{"formula": "CoNiTi₂O₆", "sg": "R3, rhombohedral", "case": "+1.5% uniaxial strain along [0001]", "xc": "GGA-PBE", "net magnetic moment [μB/atom]": 0.50}
{"formula": "AuGaSeTe", "sg": "R3m, rhombohedral", "xc": "PBE+D3(BJ)", "density [g/cm³]": 7.851, "mean distance to the nearest neighbour [Å]": 2.536, "lattice constant a [Å]": 3.762}
{"formula": "LaYO₃", "sg": "C2/m, monoclinic", "case": "-3% biaxial strain in the (001) plane", "xc": "SevenNet-0 (machine-learned potential)", "energy relative to the unstrained cell [meV/atom]": 20.95, "mean in-plane stress, positive in tension [GPa]": -7.475}
{"formula": "FeSi₂", "sg": "P4/mmm, tetragonal", "case": "-0.75% uniaxial strain along [100]", "xc": "LAK", "volume [Å³/atom]": 12.3, "expt.": "unstrained FeSi2 (P4/mmm): volume = 12.47 Å³/atom (diffraction)"}
{"formula": "Cs₃ZnBr₅", "sg": "I4/mcm, tetragonal", "xc": "r²SCAN", "mean electron effective mass [m_e]": 0.41}
{"formula": "RuSi₂", "sg": "Fm3̄m, cubic", "xc": "GGA-PBE", "density [g/cm³]": 5.704, "mean distance to the nearest neighbour [Å]": 2.459, "lattice constant a [Å]": 5.678, "mean distance from the Ru site to its 8 nearest neighbours [Å]": 2.459}
{"formula": "La2NiIn5Ga5", "sg": "I-4m2", "case": "-0.8% biaxial strain in the (001) plane", "xc": "WC", "density of states within about 0.4 eV of the Fermi level [states/eV per atom]": 0.386}
{"formula": "AlN", "sg": "P6̄m2, hexagonal", "xc": "optB88-vdW", "shear modulus (Hill average) [GPa]": 50.48, "Young's modulus (Hill average) [GPa]": 129.7, "elastic constant C11 [GPa]": 414.6, "elastic constant C12 [GPa]": 262.0, "elastic constant C13 [GPa]": 27.74, "expt.": "AlN (P63mc): shear modulus = 130 GPa (polycrystal, ultrasonic); AlN (hexagonal, P63mc): Young's modulus = 350 GPa (ceramic, approximate)"}
{"formula": "ZrSiO₄", "sg": "Cmmm, orthorhombic", "xc": "WC", "volume [Å³/atom]": 10.3, "expt.": "ZrSiO4 (I41/amd): volume = 10.90 Å³/atom (diffraction)"}
{"formula": "Sn₃Bi₂", "sg": "Pn3̄m, cubic", "case": "+1.5% uniaxial strain along [111]", "xc": "MACE-MPA-0 (machine-learned potential)", "energy relative to the unstrained cell [meV/atom]": -0.057, "uniaxial stress, positive in tension [GPa]": -0.036}
{"formula": "CsRbF2", "sg": "P4/mmm", "xc": "GGA-PBEsol", "formation energy [eV/atom]": -2.64}
{"formula": "PbSnO₂Se", "sg": "I4mm, tetragonal", "xc": "rev-vdW-DF2", "density of states within about 0.2 eV of the Fermi level [states/eV per atom]": 0.415}
{"formula": "NbWS₄", "case": "freestanding sheet", "xc": "WC", "density of states within about 0.2 eV of the Fermi level [states/eV per atom]": 0.448}
{"formula": "RuCo₂NiSi₈", "sg": "C2/m, monoclinic", "case": "+2% biaxial strain in the (100) plane", "xc": "GGA-PBEsol", "density of states within about 0.4 eV of the Fermi level [states/eV per atom]": 0.381, "energy relative to the unstrained cell [meV/atom]": 9.313, "mean in-plane stress, positive in tension [GPa]": 5.820}
{"formula": "ordered CdSe₀.₅Te₀.₅", "sg": "P4̄m2, tetragonal", "case": "-2.4% biaxial strain in the (001) plane", "xc": "PET-OMAD-S+D3(BJ) (machine-learned potential)", "lowest optical phonon at the zone centre (negative if imaginary) [cm⁻¹]": 26.70}
{"formula": "2H-SiC", "case": "-2% uniaxial strain along [1-100]", "xc": "GGA-PBE", "volume [Å³/atom]": 10.3, "expt.": "unstrained SiC (P63mc): volume = 10.34 Å³/atom (diffraction)"}